Calculated properties

Calculations on KI (Fm-3m) with PBE0 yield a high-frequency dielectric constant of 2.67. Experiment gives KI (Fm-3m) an electronic permittivity of 2.69 (NaCl structure, square of refractive index).
Calculations on tetragonal BaCuSeF (No. 129) with r²SCAN-L yield a lattice parameter a of 4.232 Å and a c lattice constant of 9.130 Å. Measurements on it find a = 4.239, c = 9.122 Å.